{"compound": "BeZnO2", "space_group": "Pmn21", "method": "LDA", "energy of formation [eV per atom]": -2.3}
{"compound": "PtPdGe2", "space_group": "Pmn21", "system": "(100) surface, 7.4 Å film", "method": "PBE", "work function [eV]": 4.6}
{"compound": "Zn2SiO4", "space_group": "I-42d", "system": "neutral Zn vacancy, 28-atom cell", "method": "r²SCAN", "remark": "doubtful", "net spin moment of the cell [μB]": 2}
{"compound": "TiVSi4", "space_group": "Amm2", "system": "(010) surface, 7.0 Å film", "method": "PBE", "calculated band gap [eV]": 0.0}
{"compound": "YNiSi3", "space_group": "Cmmm", "system": "(100) surface, 7.8 Å film", "observed": "bulk YNiSi3 (Cmmm): band gap 0 eV (a metal, no gap)", "method": "r²SCAN", "calculated band gap [eV]": 0.0}
{"compound": "AlSb (aluminium antimonide)", "space_group": "Cmcm", "system": "(100) slab, t_film = 10.9 Å", "method": "PBEsol", "remark": "doubtful", "density of states within about 0.2 eV of the Fermi level [states/eV per atom]": 0.452}
{"compound": "TiW2", "space_group": "Fmmm", "system": "(100) slab, t_film = 6.3 Å", "method": "PBE", "remark": "doubtful: it includes the strain energy of another functional's geometry", "surface energy [J/m²]": 3.2}
{"compound": "CaRuO3 (calcium ruthenium trioxide)", "space_group": "I4/mcm", "method": "MACE-MPA-0 (machine-learned potential)", "highest zone-centre vibration of the computed cell [cm⁻¹]": 661.3}
{"compound": "Pt3PdGeSi3", "space_group": "Pm", "system": "Ga incorporated on the Si sublattice (next to 2 Ge, 1 Pd and 5 Pt), dopant: Ga, 16.7%", "method": "rev-vdW-DF2", "density of states within about 0.4 eV of the Fermi level [states/eV per atom]": 0.232}
{"compound": "Lu (lutecium)", "space_group": "P63/mmc", "system": "(0001) slab, t_film = 10.9 Å", "method": "PBE", "surface energy [J/m²]": 1.2}
{"compound": "Y2Te5", "space_group": "P21/m", "system": "P incorporated on the Te sublattice (site 4 of 5), substitution level 1/20", "method": "PBE+D3(BJ)", "substitution energy [eV]": 1.7}
{"compound": "Ge3N4 (trigermanium tetranitride)", "space_group": "P31c", "observed": "Ge3N4 (phase not stated): formation enthalpy -63 kJ/mol, or -0.0933 eV/atom", "method": "PBE+D3", "remark": "doubtful: it includes the strain energy of another functional's geometry", "energy of formation [eV per atom]": 0.0}